Calculated properties

KSrCO3F (P-6m2, No. 187) by DFT (PBEsol) -> volume 16 Å³ per atom; vs observed: volume = 16.07 Å³/atom (293 K, diffraction)
r-BN, under an applied pressure of 3 GPa by r2SCAN+rVV10 -> volume 8 Å³ per atom; vs observed: BN (F-43m) at ambient pressure: volume = 5.91 Å³/atom (diffraction)
MgCuIn (F-43m, No. 216) by DFT-LDA -> volume 19 Å³ per atom
GaAl3BP5 (R3m, No. 160), +2% equibiaxial strain in (0001) by DFT (r2SCAN) -> volume 19 Å³ per atom
C15 TiCo2 (Fd-3m) by PET-OMat-S (machine-learned potential) -> volume 12 Å³ per atom; vs observed: volume = 12.55 Å³/atom (diffraction)
Cd2TaAlB8 (P6/mmm, No. 191) by hybrid DFT (HSE06) -> volume 10 Å³ per atom
Nb3V3C5N (P4/mmm, No. 123) by DFT (r2SCAN) -> volume 10 Å³ per atom
CsNaPdH2 (I4mm, No. 107), +0.75% equibiaxial strain in (001) by DFT (r2SCAN) -> volume 23 Å³ per atom